Calculated properties

We ran DFT-r2SCAN on Ca1 Hf1 S3 in Pnma, No. 62 and found that its average volume per atom is 21.9 A^3/atom.
When Al3 Li2 Ni1 in P-3m1, No. 164 is calculated with DFT-r2SCAN, the average volume per atom is 13.0 A^3/atom.
When Cl2 O1 W1 in C2/m, No. 12 is calculated with r²SCAN+rVV10, the average volume per atom is 18.9 A^3/atom.
We ran DFT-r2SCAN on In1 Na1 O2 in R-3m, No. 166 and found that its average volume per atom is 12.4 A^3/atom.
When Ca1 Sb2 in Cmcm, No. 63 is calculated with DFT-PBEsol, the average volume per atom is 27.1 A^3/atom.
We ran DFT (LDA) on S2 Ta1 in P63/mmc, No. 194 and found that its average volume per atom is 17.8 A^3/atom. As measured, S2 Ta1 (P63/mmc) has a volume of 19.18 Å³/atom (diffraction).
We ran r²SCAN+rVV10 on Na1 S7 Si1 Y3 in P63, No. 173 and found that its average volume per atom is 20.2 A^3/atom. Measurements on it find a volume of 19.64 Å³/atom (diffraction).
When CsSrAu4 in P6/mmm is calculated with DFT-r2SCAN, the average volume per atom is 29.4 A^3/atom.
We ran r²SCAN+rVV10 on Cu3 Li2 Si1 in R-3m, No. 166 and found that its average volume per atom is 13.1 A^3/atom.
When La1 Si2 in P6/mmm, No. 191 is calculated with DFT-r2SCAN, the average volume per atom is 21.7 A^3/atom.
We ran r²SCAN+rVV10 on Cd3 I3 Sb1 in Pm, No. 6 and found that its average volume per atom is 39.8 A^3/atom.
When Be1 F4 Li2 in P-1, No. 2 is calculated with r²SCAN+rVV10, the average volume per atom is 10.1 A^3/atom. Experiment gives Be1 F4 Li2 (R-3) a volume of 10.82 Å³/atom (diffraction).
When NbNiB in Cmcm is calculated with DFT-r2SCAN, the average volume per atom is 11.1 A^3/atom. When NbNiB (Cmcm) is measured, the volume is 11.41 Å³/atom (diffraction).
We ran DFT-r2SCAN on F6 Ga1 Hg1 Li1 in P-31c, No. 163 and found that its average volume per atom is 12.3 A^3/atom.
We ran r²SCAN+rVV10 on ordered Ba0.5Sr0.5Cu in R3m, No. 160 and found that its average volume per atom is 32.6 A^3/atom.
When Ag1 Nb1 O3 in Pmc21, No. 26 is calculated with DFT-r2SCAN, the average volume per atom is 12.3 A^3/atom. Experimentally, Ag1 Nb1 O3 (Pbcm) has a volume of 12.15 Å³/atom (292 K, diffraction).